Within DFT (PBE), PbTiCSn (P3m1, #156) is found to have a volume of 21.5 Å³ per atom.
Within DFT (r2SCAN), ordered Sn0.25Si0.75C (P-43m, #215) (-1.6% [111] uniaxial strain) is found to have a volume of 11.4 Å³ per atom.
ZrMn6Al3As3 (P-6m2) was studied in DFT (PBEsol), where its volume equals 13.8 Å³ per atom.
ordered In0.4Ga0.2Al0.4Sb (Cm, #8) ((001) in-plane biaxial strain of -3%) was studied in rSCAN, where its volume equals 30.4 Å³ per atom.
Within DFT (r2SCAN), CdHg2Zn2S5 (Imm2) (-0.75% biaxial strain in the (010) plane) is found to have a volume of 22.9 Å³ per atom.
Mo2ZrO8 (P-3m1, #164) was studied in DFT-LDA, where its volume equals 15.1 Å³ per atom. Experiment gives Mo2ZrO8 (C2/c) a volume of 13.00 Å³/atom (diffraction).
Within WC, MgO (P42/mnm) is found to have a volume of 12.7 Å³ per atom. In the lab, MgO (Fm-3m) shows a volume of 9.35 Å³/atom (300 K, diffraction).
FeLi4F7 (F-43m, #216) was studied in DFT (PBE), where its volume equals 12.3 Å³ per atom.
AlV2O4 (I41/amd, #141) ((001) in-plane biaxial strain of -1.5%) was studied in SevenNet-l3i5 (machine-learned potential), where its volume equals 10.5 Å³ per atom. In experiments on unstrained AlV2O4 (Fd-3m), the volume is 9.82 Å³/atom (diffraction).
ordered Ba0.5Ca0.5Sb2 (Pm, #6) ((001) in-plane biaxial strain of +0.8%) was studied in DFT (PBE), where its volume equals 33.1 Å³ per atom.
Within GFN1-xTB (tight binding), Al2PAs (P3m1) is found to have a volume of 21.4 Å³ per atom.
Within PET-OMat-S (machine-learned potential), VHfN2F2 (Pm, #6) is found to have a volume of 12.3 Å³ per atom.
Within DFT (PBEsol), EuMg2Bi2 (P-3m1) is found to have a volume of 30.1 Å³ per atom. As measured, EuMg2Bi2 (P-3m1) has a volume of 30.90 Å³/atom (173 K, diffraction).
corundum-type In2O3 (+1.5% [0001] uniaxial strain) was studied in DFT (PBEsol), where its volume equals 12.8 Å³ per atom. When unstrained In2O3 (R-3c) is measured, the volume is 12.61 Å³/atom (diffraction).
Within DFT (PBEsol), GaAg3 (Pm-3m, #221) is found to have a volume of 16.4 Å³ per atom.
Within PBE+D3(BJ), KBiO3 (R-3c) is found to have a volume of 15.4 Å³ per atom.
CuVOTe (P4/nmm) (-0.5% biaxial strain in the (001) plane) was studied in MACE-MPA-0 (machine-learned potential), where its volume equals 16.9 Å³ per atom.
Within RPBE, Ga4Sn3Pb (I-42m) is found to have a volume of 26.2 Å³ per atom.
Within PET-OMat-S+D3(BJ) (machine-learned potential), ordered Hf0.75Zr0.25Se2 (C2/m, #12) ((100) in-plane biaxial strain of +2%) is found to have a volume of 25.0 Å³ per atom.
GaAl2Sb3 (I-4m2) was studied in DFT (PBEsol), where its volume equals 29.1 Å³ per atom.
NiCo4V3Si4 (Pm, #6) ((001) in-plane biaxial strain of -1.6%) was studied in DFT (PBE), where its volume equals 11.7 Å³ per atom.
MnRu3 (P63/mmc) was studied in DFT (PBEsol), where its volume equals 12.6 Å³ per atom.
Within DFT (PBE), IrCuAl3 (P3m1) is found to have a volume of 15.7 Å³ per atom.
PbSiC2 (P3m1, #156) was studied in DFT (PBEsol), where its volume equals 14.0 Å³ per atom.
InGa3Al2N6 (Cm) (-2% uniaxial strain along [100]) was studied in MACE-MPA-0 (machine-learned potential), where its volume equals 11.9 Å³ per atom.
Within RPBE, ordered Hf0.5Ti0.5N (P4/mmm, #123) is found to have a volume of 11.0 Å³ per atom.
TiSnSr2O6 (I4/m, #87) was studied in DFT (PBE), where its volume equals 13.2 Å³ per atom.
Within PET-OMat-S (machine-learned potential), Sn2Cu3Ni3 (R-3m, #166) (external pressure of 5 GPa) is found to have a volume of 13.2 Å³ per atom.
ZrOS (P3m1, #156) was studied in rev-vdW-DF2, where its volume equals 17.1 Å³ per atom. Measurements on ZrOS (P213) find a volume of 15.40 Å³/atom (diffraction).
CuNiCo10 (P3m1, #156) ((0001) in-plane biaxial strain of +1.6%) was studied in EAM (force field), where its volume equals 11.4 Å³ per atom.
Within DFT (r2SCAN), In9Co2K (P6/mmm, #191) ((10-10) in-plane biaxial strain of -1.5%) is found to have a volume of 23.0 Å³ per atom. Measurements on unstrained In9Co2K (P6/mmm) find a volume of 23.63 Å³/atom (293 K, diffraction).
Within DFT (PBEsol), ordered InP0.5Sb0.5 (P3m1, #156) is found to have a volume of 29.8 Å³ per atom.